Ni$_{2}$Zn$_{3}$Zr (space group P6/mmm, #191) / PBEsol / density of electronic states g(E) within roughly 0.2 eV on either side of the Fermi level: 0.691 states/eV per atom / arithmetic mean of the Voigt and Reuss shear moduli: 66.33 GPa / modulus of elasticity (Hill average): 173.6 GPa / second-order elastic constant C$_{11}$: 237.7 GPa / second-order elastic constant C$_{12}$: 115.5 GPa / second-order elastic constant C$_{13}$: 97.76 GPa
BaYF5 (space group P4/mmm), -2.25% biaxial strain in the (001) plane, other dimensions held / HISS / calculated band-gap energy: 9.74 eV
Ag$_{2}$HgSSe$_{3}$Sn (space group Cm, #8) / PBEsol / formation energy: -0.22 eV per atom
litharge (OPb) / rev-vdW-DF2 / calculated minimum direct band gap: 2.187 eV; vs experimental value: smallest direct gap 2.84 eV (300 K, optical absorption)
OSn (space group P2$_{1}$3, #198) / r2SCAN (remark: without LO-TO splitting) / highest Γ-point phonon frequency: 429 cm⁻¹
Al$_{3}$InN$_{6}$Sc$_{2}$ (space group P$\bar{3}$m1, #164) / r2SCAN / lowest q = 0 optical phonon frequency ν$_{opt}$ (minus sign if imaginary): 97.37 cm⁻¹ / mean phonon thermal conductivity κ$_{ph}$ at a temperature of 300 K: 12.66 W/mK / lattice thermal conductivity perpendicular to the c axis at 300 K: 13.60 W/mK / phonon thermal conductivity along the c-axis at 300 K: 10.79 W/mK / κ$_{l}$,avg (300 K, no isotope scattering): 12.67 W/mK
Al$_{3}$Ga$_{2}$Rh (space group Immm, #71) / HSE06 / lowest q = 0 optical phonon frequency ν$_{opt}$ (minus sign if imaginary): 60.73 cm⁻¹
ordered Ta$_{1.5}$Nb$_{0.5}$Re (space group P4/mmm, #123) / r2SCAN+rVV10 / mean atomic volume: 16.6 Å³ per atom
As$_{7}$P$_{5}$Ru$_{3}$ (space group P1, #1), +1% axial strain in the [010] direction / r2SCAN / elastic strain energy: 1.044 meV atom⁻¹ / applied uniaxial stress (σ > 0 for tension): 1.899 GPa
AlMg$_{2}$Ru (space group P6$_{3}$/mmc, #194) / MACE-MPA-0 (machine-learned potential) / bulk modulus B: 85 GPa
MnSTe (space group F$\bar{4}$3m, #216), with the lattice vectors of ReSTe / TM / calculated band-gap energy: 0.00 eV
Cu2InAlS4 (space group I-42m), -4.5% uniaxial strain along [001] / r2SCAN+D3(BJ)-ATM / elastic strain energy: 6.689 meV atom⁻¹ / applied uniaxial stress (σ > 0 for tension): -2.328 GPa
In$_{2}$S$_{3}$ (space group Imm2, #44), ε = +2% along [100], all other strain components zero / PBEsol / elastic strain energy: 1.998 meV atom⁻¹ / applied uniaxial stress (σ > 0 for tension): 1.361 GPa
Ga$_{3}$Ru$_{2}$Sr (space group P6/mmm, #191) / PBEsol / bulk modulus B: 114 GPa
CuGaIrMg (space group F$\bar{4}$3m, #216) / HSE12s / second-order elastic constant C$_{44}$: 85.88 GPa / Hill-averaged Poisson ratio: 0.371
K$_{2}$MgTe$_{4}$Ti (space group I$\bar{4}$2m, #121) / PBEsol / second-order elastic constant C$_{13}$: 11.31 GPa / second-order elastic constant C$_{33}$: 52.43 GPa / second-order elastic constant C$_{44}$: 10.26 GPa / Hill-averaged Poisson ratio: 0.277 / longitudinal sound velocity v$_{l}$ (polycrystalline): 2.845 km/s / transverse acoustic velocity v$_{T}$ in polycrystalline form: 1.580 km/s
ordered Rb$_{2}$S$_{0.5}$Se$_{0.5}$ (space group P4/mmm, #123) / PBEsol / lowest q = 0 optical phonon frequency ν$_{opt}$ (minus sign if imaginary): 48.07 cm⁻¹ / direction-averaged optical dielectric constant: 3.345 / orientationally averaged refractive index in the long-wavelength limit: 1.829
Br$_{2}$GeY$_{2}$ (space group R$\bar{3}$m, #166) / LDA / second-order elastic constant C$_{44}$: 11.95 GPa / Hill-averaged Poisson ratio: 0.275
HgPbS$_{2}$ (space group P$\bar{4}$m2, #115) / N12 / mean atomic volume: 30.2 Å³ per atom
L10 CoPt (space group P4/mmm, #123) / r2SCAN (remark: without LO-TO splitting) / highest Γ-point phonon frequency: 208 cm⁻¹
CdHgZn2Te4 (space group Cm), +2% uniaxial strain along [100] / r2SCAN / lowest q = 0 optical phonon frequency ν$_{opt}$ (minus sign if imaginary): 25.36 cm⁻¹
Ag$_{2}$S$_{3}$SeY$_{2}$ (space group Cm, #8) / PET-OMAD-S (machine-learned potential) / arithmetic mean of the Voigt and Reuss shear moduli: 21.55 GPa / modulus of elasticity (Hill average): 57.04 GPa / ω$_{max}$(Γ) of the simulation cell: 281.9 cm⁻¹ / enthalpy of mixing ΔH$_{mix}$ from the C2/m end members YAgS$_{2}$ and YAgSe$_{2}$: 3.543 meV atom⁻¹ / Hill-averaged Poisson ratio: 0.324 / longitudinal sound velocity v$_{l}$ (polycrystalline): 4.025 km/s
ordered Sc$_{0.5}$Ga$_{0.5}$N (space group R$\bar{3}$m, #166), under 2.5 GPa / M05-2X / calculated band-gap energy: 5.57 eV
TeZr$_{5}$ (space group Cmmm, #65), under 8 GPa / PBEsol / calculated band-gap energy: 0.00 eV